Simulation summary

Formula, Symmetry, Case, observed, Functional, Remark, net magnetization [μB/atom]
FeGe₂F₆, P1̄, "-3% biaxial strain in the (001) plane, other dimensions held", -, optPBE-vdW, -, 0.44
AlSn₅Co₆, Cmmm, -, -, r2SCAN+rVV10, -, 0.45
Tm₂O₂Te, P3̄m1, -, -, PBEsol, -, 0.67
SnRh₂Np₂, P4/mbm, -, -, r2SCAN, -, 1.41
Y2MnZn4Ga3, P-4m2, -, -, SCAN, -, 0.40
Ni₄CuCo₃, P4/mmm, -, -, r2SCAN, -, 1.00
V₄SiSe₈, F4̄3m, -, -, r2SCAN, -, 0.60
Ni₅Pt₅Co₂, C2/m, -, -, HSE06, -, 0.89
MnK₂S₂, Ibam, +0.75% uniaxial strain along [100], -, r2SCAN, -, 1.00
ZnFe₂RuC, P4/mmm, +2.4% uniaxial strain along [001], -, PBEsol, -, 0.77
LaNd2SnO, P4/mmm, -, -, LDA+U, -, 1.39
PbRuO3, Pnma, at 2 GPa, -, HSE06, -, 0.40
Co₅Zr, P6/mmm, -, -, LDA (VWN), -, 0.89
Zr2OsCo, R-3m, +3% biaxial strain in the (110) plane, -, HISS, not the ground state, 0.00
AgNiCr₂, P4/mmm, on the lattice of Cr2NiCu, -, LDA, -, 0.00
RuLa₂SrO₆, R3̄, -, -, PBEsol, -, 0.20
USSe, Pnma, +1% uniaxial strain along [100], "unstrained USSe (Pnma): saturation moment per atom 0.3633 μB (2 K, SQUID magnetometry)", PBEsol+SOC, -, 0.52
Heusler Fe₂MnSi, -, -2% biaxial strain in the (001) plane, "unstrained Fe2MnSi (L2_1, Fm-3m): saturation moment per atom 0.583 μB", r2SCAN, -, 1.60
Ru₂Ni₃Co₃, Pmmm, -, -, PBEsol, -, 0.31
infinite-layer NiYO₂, P4/mmm, -, -, HISS, doubtful, 0.25
Hf₂NiFeO₆, R3, -, -, SCAN, -, 0.60
MnRbS₂, I4̄m2, -, -, HSE06, not the ground state, 1.00
CoIrNb₂, R3̄m, -, -, vdW-DF, -, 0.00
NiK₄P₂, R3̄m, -, -, PBEsol, not the ground state, 0.28
BiGd₂O₂, I4/mmm, +4.5% shear strain between [100] and [001], -, HSE06, -, 2.80
Ni, -, +0.75% uniaxial strain along [111], "unstrained Ni (fcc, Fm-3m): saturation moment per atom 0.606 μB (0 K)", BLYP, -, 0.59
Pt₂Co₅Mn₃, P3m1, -, -, MS-B86bl, doubtful, 1.74
InNi₂Pd, P4/mmm, +1% biaxial strain in the (001) plane, -, PBEsol, -, 0.14
V2FeGaN, P4/mmm, -, -, PBEsol+SOC, -, 0.34
InPd₂Mn, Fm3̄m, +2% biaxial strain in the (001) plane, -, SCAN+rVV10, -, 1.10
RuCsRb₂F₆, Fm3̄m, -, -, HSE06, -, 0.10
Sc6Ru4FeCo, P4/mmm, +2% uniaxial strain along [100], -, optB88-vdW, -, 0.10